compound; space group; system; functional; remark; result; observed
AuBi₂As; R3m; Sn_Bi defect (site 1 of 2), 12.5% Sn; r²SCAN; -; "lattice constant a 4.000 Å; lattice constant c 22.48 Å; mean distance from the doped site to its 6 nearest neighbours 2.910 Å; change in volume per atom -1.310 %"; -
TiSnPtSe₆; P312; 2D sheet, 1 layer; rVV10; doubtful: the gap is so narrow that the bands may be inverted; hole mass (harmonic mean over directions) 0.222 m_e; -
CsMnVCl6; P312; (11-20) surface, 12.6 Å film; GGA-PBEsol; -; calculated band gap 0.00 eV; -
ZrSSe; Pmn2₁; Te_S defect (site 2 of 2), 25% Te; TASK; -; "calculated widest gap near the Fermi level 0.373 eV; calculated gap between filled and empty levels 0.373 eV"; undoped ZrSSe (alloy, P-3m1): band gap = 1.32 eV (optical absorption)